When Al6TaTi (C2/m, No. 12) is calculated with PET-OMat-S (machine-learned potential) (remark: without LO-TO splitting), the ω_max(Γ) is 342 cm-1.

When HfTi3CP3 (R3m, No. 160) is calculated with PET-MAD-S 1.6 (machine-learned potential) (remark: without LO-TO splitting), the ω_max(Γ) is 496 cm-1.

When fluorite CaF2 (biaxially strained by +1% in the (001) plane) is calculated with WC (remark: without LO-TO splitting), the ω_max(Γ) is 329 cm-1. Experimentally, unstrained CaF2 (fluorite, Fm-3m) has a highest zone-centre phonon of 320 cm⁻¹ (Raman spectroscopy).

We ran PBE on GaIn2PAs2 (Imm2, No. 44) (+1.5% biaxial (100) strain at constant perpendicular cell length) (remark: without LO-TO splitting) and found that its ω_max(Γ) is 294 cm-1.

We ran PET-OMat-S (machine-learned potential) on FeNiC2O6 (R-3) (remark: not the ground state; without LO-TO splitting) and found that its ω_max(Γ) is 1378 cm-1.

When Nb5TaAsP5 (Cm, No. 8) is calculated with PET-MAD-S 1.6 (machine-learned potential) (remark: without LO-TO splitting), the ω_max(Γ) is 385 cm-1.

We ran r2SCAN on VTiC2 (P-6m2) (remark: without LO-TO splitting) and found that its ω_max(Γ) is 741 cm-1.

We ran LDA on TiPBr (P-6m2) (+1.5% biaxial strain in the (0001) plane) (remark: without LO-TO splitting) and found that its ω_max(Γ) is 438 cm-1.

We ran PET-OMat-S (machine-learned potential) on PdAuInSb (F-43m, No. 216) (remark: without LO-TO splitting) and found that its ω_max(Γ) is 107 cm-1.

When AlGaInP3 (P3m1, No. 156) is calculated with PBEsol (remark: without LO-TO splitting), the ω_max(Γ) is 446 cm-1.

When Li3As (P6_3/mmc, No. 194) is calculated with MACE-MPA-0 (machine-learned potential) (remark: without LO-TO splitting), the ω_max(Γ) is 414 cm-1.

When Pb2MgSSe2 (P-3m1, No. 164) is calculated with r2SCAN (remark: without LO-TO splitting), the ω_max(Γ) is 260 cm-1.

When Mo2Se3Te (P3m1, No. 156) (biaxially strained by +0.8% in the (0001) plane) is calculated with PBE+D3(BJ) (remark: without LO-TO splitting), the ω_max(Γ) is 340 cm-1.

When zinc-blende SiGe is calculated with PBE (remark: without LO-TO splitting), the ω_max(Γ) is 399 cm-1. When Si0.5Ge0.5 (diamond-type random alloy, Fd-3m) is measured, the highest zone-centre phonon is 490 cm⁻¹ (film, 300 K, Raman scattering).

We ran PBEsol on AlInN2 (P3m1, No. 156) (-1% axial strain in the [0001] direction) (remark: without LO-TO splitting) and found that its ω_max(Γ) is 715 cm-1.

When SnGeO4 (Cmmm, No. 65) is calculated with PBE (remark: without LO-TO splitting), the ω_max(Γ) is 732 cm-1.

We ran MACE-MPA-0 (machine-learned potential) on CrFe2Co (I4/mmm) (remark: without LO-TO splitting) and found that its ω_max(Γ) is 220 cm-1.

When In2GaSb2Bi (Imm2) is calculated with MACE-MPA-0 (machine-learned potential) (remark: without LO-TO splitting), the ω_max(Γ) is 185 cm-1.

We ran MACE-MPA-0 (machine-learned potential) on Al4NPAs2 (R3m) (remark: without LO-TO splitting) and found that its ω_max(Γ) is 645 cm-1.

When a sheet of GeSnS4 (on the lattice of GeSnSe4) is calculated with PBE+D3(BJ) (remark: without LO-TO splitting), the ω_max(Γ) is 344 cm-1.

We ran PET-OMat-S (machine-learned potential) on InGa3P3Sb (Pmm2) (remark: without LO-TO splitting) and found that its ω_max(Γ) is 345 cm-1.

We ran r2SCAN+rVV10 on Sc2YN3 (P-3m1, No. 164) (remark: without LO-TO splitting) and found that its ω_max(Γ) is 639 cm-1.

We ran GFN1-xTB (tight binding) on 4H-C (remark: without LO-TO splitting) and found that its ω_max(Γ) is 1325 cm-1. Measurements on C (diamond, Fd-3m) find a highest zone-centre phonon of 1331 cm⁻¹ (Raman).

When PbC3 (P-4m2, No. 115) is calculated with rev-vdW-DF2 (remark: without LO-TO splitting), the ω_max(Γ) is 853 cm-1.

We ran PBEsol on SnSiO4 (Cmmm) (on the lattice of TiSiO4) (remark: without LO-TO splitting) and found that its ω_max(Γ) is 934 cm-1.

When GaInSSe (P3m1, No. 156) is calculated with LDA (remark: without LO-TO splitting), the ω_max(Γ) is 315 cm-1.

When α-Sn (+1.5% biaxial (001) strain at constant perpendicular cell length) is calculated with r2SCAN (remark: without LO-TO splitting), the ω_max(Γ) is 181 cm-1. When Sn (alpha-Sn, diamond structure, Fd-3m) is measured, the highest zone-centre phonon is 197 cm⁻¹ (film, Raman spectroscopy).

We ran GFN1-xTB (tight binding) on CoNiSi4 (P4/mmm) (at 1.5 GPa) (remark: without LO-TO splitting) and found that its ω_max(Γ) is 363 cm-1.

We ran PBEsol on Cd2SeTe (P-4m2) (-2.4% biaxial strain in the (001) plane) (remark: without LO-TO splitting) and found that its ω_max(Γ) is 171 cm-1.

We ran PBEsol on rock-salt SrSe (Fm-3m, No. 225) (+3% biaxial (001) strain at constant perpendicular cell length) (remark: without LO-TO splitting) and found that its ω_max(Γ) is 141 cm-1. In experiments on unstrained SrSe (Fm-3m), the zone-centre TO phonon is 141 cm⁻¹.

When a sheet of Ge2SSe (+2% biaxial strain in its plane) is calculated with WC (remark: without LO-TO splitting), the ω_max(Γ) is 313 cm-1.

We ran PBEsol on 4H-SiC (-2.4% axial strain in the [0001] direction) (remark: without LO-TO splitting) and found that its ω_max(Γ) is 939 cm-1. As measured, unstrained SiC (3-layer polytype, F-43m) has a highest zone-centre phonon of 795 cm⁻¹ (Raman).